- ScAg<sub>2</sub> [I4/mmm, tetragonal]: DFT-r2SCAN rigidity modulus 40 GPa, elastic modulus 106 GPa
- Mg<sub>3</sub>Pb [Pm-3m, cubic]: DFT-r2SCAN rigidity modulus 22 GPa, elastic modulus 56 GPa
- hexagonal GaN: DFT-PBE rigidity modulus 104 GPa, elastic modulus 260 GPa [observed: shear modulus = 123 GPa (isotropic average of measured elastic constants), Young's modulus = 294 GPa]
- Sc<sub>3</sub>SiC<sub>4</sub> [Immm, orthorhombic]: DFT-r2SCAN rigidity modulus 145 GPa, elastic modulus 346 GPa
- Mg<sub>2</sub>Ti<sub>2</sub>NbN<sub>5</sub> [I4<sub>1</sub>/a, tetragonal], no spin: DFT-r2SCAN rigidity modulus 180 GPa, elastic modulus 433 GPa
- YbMgAg [Pnma]: DFT-PBE rigidity modulus 19 GPa, elastic modulus 49 GPa
- CaIr<sub>2</sub>B<sub>2</sub> [Fddd, orthorhombic]: DFT-r2SCAN rigidity modulus 65 GPa, elastic modulus 174 GPa
- NaAlH<sub>4</sub> [I4<sub>1</sub>/a, tetragonal]: DFT-r2SCAN rigidity modulus 14.8 GPa, elastic modulus 36 GPa
- CoRhPt<sub>2</sub>Sn<sub>4</sub> [P2/m, monoclinic]: DFT-r2SCAN rigidity modulus 50 GPa, elastic modulus 133 GPa
- Ta<sub>4</sub>NiP [P4/mcc, tetragonal]: DFT-r2SCAN rigidity modulus 124 GPa, elastic modulus 316 GPa
- V<sub>2</sub>Mo<sub>3</sub>Zn<sub>8</sub>Al<sub>7</sub> [I4/mmm, tetragonal]: DFT-r2SCAN rigidity modulus 96 GPa, elastic modulus 235 GPa
- TaNb<sub>2</sub>Sn [P4<sub>2</sub>/mmc, tetragonal]: DFT-PBE rigidity modulus 43 GPa, elastic modulus 119 GPa
- RbBiCo<sub>2</sub>O<sub>6</sub> [P312, trigonal], no spin: r²SCAN+rVV10 rigidity modulus 34.4 GPa, elastic modulus 88.6 GPa
- LuFeB<sub>4</sub> [Cmmm, orthorhombic]: DFT-r2SCAN rigidity modulus 196 GPa, elastic modulus 448 GPa
- TiBi<sub>2</sub> [Fddd, orthorhombic]: DFT-r2SCAN rigidity modulus 39 GPa, elastic modulus 100 GPa
- TiNbC2 [R-3m]: DFT-r2SCAN rigidity modulus 210 GPa, elastic modulus 507 GPa